First-principles data

Within GW (G₀W₀@PBE), open-framework Si (Si24) in Cmcm is found to have a calculated minimum direct band gap of 1.081 eV. Experimentally, Si (Cmcm) has a smallest direct gap of 1.39 eV (powder, optical absorption edge).
SiPN3 in Amm2 was studied in DFT (r2SCAN), where its ΔHf equals -0.75 eV atom⁻¹.